Simulation summary

| Formula | Space group | System | lab value | Method | Remark | Result |
|---|---|---|---|---|---|---|
| K2ZnSn2Se6 | P4/ncc | on the r2SCAN+rVV10 structure | K2ZnSn2Se6 (tetragonal): band gap 1.71 eV | r2SCANh | - | computed band gap 2.48 eV |
| double perovskite O6Sr2TaY | - | - | Sr(Y0.5Ta0.5)O3 (alloy, perovskite): static permittivity 28 (ceramic, microwave frequency) | revPBE+D3 | - | static dielectric constant ε_0 28.4 |
| chlorargyrite (AgCl) | - | r2SCAN-optimized structure | band gap 3.2 eV (indirect) | an optimally tuned hybrid with spin-orbit coupling | - | computed band gap 3.67 eV |
| Ca5(BO3)3F | Cm | - | a = 8.129, b = 16.051, c = 3.539 Å (diffraction structure determination, on the paper's own axes) | r²SCAN | - | a-axis length 8.124 Å; b-axis lattice constant 16.043 Å; c lattice constant 3.532 Å; lattice parameter β 100.75 deg |
| cubic Co3O4 | - | - | - | HSEsol | - | computed band gap 3.32 eV |
| L12 NbRh3 | - | - | a = 3.857 Å (diffraction) | PBEsol | - | a-axis length 3.845 Å |
| ZrS3 | P21/m | - | - | r2SCAN+rVV10 | the highest polar mode's | TO phonon frequency at Γ 529 cm^-1 |
| B1 AsDy | - | - | volume 24.14 Å³/atom (diffraction) | PBE | - | volume 24.6 Å3/atom |
| orthorhombic InLaO3 | - | - | volume 13.97 Å³/atom (295 K, diffraction) | r2SCAN0 | - | volume 13.8 Å3/atom |
| sillenite-type Bi12O20Si | - | - | band gap 3.16 eV (powder, diffuse reflectance UV-vis absorption edge) | HSE06 | - | computed band gap 3.67 eV |
| Th2S3 (thorium sulfide) | Pnma | - | - | r²SCAN | - | magnetic moment per atom 0.06 μB per atom |
| stibnite S3Sb2 | - | - | - | r2SCAN+D3 | - | highest vibrational frequency at Γ including longitudinal-transverse optical splitting 347 cm^-1 |
| CuGeLa3Se7 | P63 | - | a = 10.725, c = 6.133 Å (diffraction) | B3LYP | - | a-axis length 10.945 Å; c lattice constant 6.325 Å |
| NiSO4·H2O | C2/c | - | bulk modulus 60 GPa (monoclinic kieserite type (alpha), high-pressure crystallography) | r2SCAN0 | - | B_0 69 GPa |
| CsCdAuS2 (cesium cadmium gold sulfide) | Cmme | - | volume 27.93 Å³/atom (diffraction) | r2SCANh | - | volume 28.8 Å3/atom |
| K2O2 (potassium oxide) | Cmce | - | a = 6.736, b = 7.001, c = 6.479 Å (diffraction, on the paper's own axes) | vdW-DF-cx | - | a-axis length 6.742 Å; b-axis lattice constant 6.956 Å; c lattice constant 6.406 Å |
| B1 CsF | - | crystal structure from r2SCAN with D4 dispersion | refractive index 1.48 (at 390 nm) | r²SCAN | of the electrons alone, at long wavelengths | optical refractive index 1.51; birefringence 0.000 |
| vacancy-ordered double perovskite Br6Cs2Sn | - | at the r2SCAN+rVV10 geometry | - | G0W0 from r2SCAN | - | computed band gap 3.58 eV |
| Ge2MnNa2Se6 | I4/mcm | - | - | PBE | - | Mn spin magnetic moment m_s 4.14 μ_B |
| zircon-type HoO4V | - | - | a = 7.121, c = 6.293 Å | r2SCAN+rVV10 | - | a-axis length 7.064 Å; c lattice constant 6.239 Å |
| Ruddlesden-Popper Ba3S7Zr2 | P42/mnm | - | volume 26.32 Å³/atom (153 K, diffraction) | revTPSS | - | volume 26.8 Å3/atom |
| CrB-type YSi | Cmcm | - | a = 4.251, b = 10.526, c = 3.826 Å (on the paper's own axes) | BEEF-vdW | - | a-axis length 4.276 Å; b-axis lattice constant 10.539 Å; c lattice constant 3.830 Å |
| InI (indium iodide) | Cmcm | at the r2SCAN+rVV10 geometry | - | LAK | - | computed smallest direct gap 1.65 eV |
| monoclinic Bi3FeMo2O12 | - | - | - | HSE06 | in its own antiferromagnetic order | magnetic moment per atom 0.00 μB per atom |
| SrMgSnSe4 (strontium magnesium tin selenide) | Fdd2 | - | SrMgSnSe4 (orthorhombic): band gap 1.8 eV | PBEsol | - | computed band gap 1.79 eV |
| Hf2SnC MAX phase | P63/mmc | - | Young's modulus 237 GPa (211 MAX phase) | PBE+D3 | - | shear modulus (isotropic average) 93.5 GPa; Young's modulus (isotropic average) 232 GPa; isotropic Poisson ratio ν 0.239; C11 259 GPa; C12 65.1 GPa; C13 108 GPa |
| demicheleite-(Br) (BiSBr) | Pnma | - | formation enthalpy -168 kJ/mol (give or take 0.02, at 298 K, from decomposition pressures) | HSEsol | - | formation energy -0.59 eV atom⁻¹ |
| orthorhombic PdTi martensite | - | - | - | AM05 | - | formation energy -0.56 eV atom⁻¹ |
| Ag2KS4Sb | I-42m | - | - | r2SCAN, corrected for spin-orbit coupling | - | computed band gap 0.74 eV |
| CoGa2O4 (cobalt gallium oxide) | Imma | - | - | HSE06+D3 | - | high-frequency dielectric constant 3.87 |
| wurtzite OZn | P63mc | - | C33 218 GPa (zincite, single crystal, 298 K), C44 42.5 GPa (at room temperature, on a single crystal), C66 44.29 GPa (wurtzite) | vdW-DF-cx | - | C33 210 GPa; C44 34.5 GPa; C66 37.6 GPa |
| Bi4GeTe7 | P-3m1 | - | a = 4.36, c = 23.92 Å (powder XRD) | revTPSS | - | a-axis length 4.346 Å; c lattice constant 24.517 Å |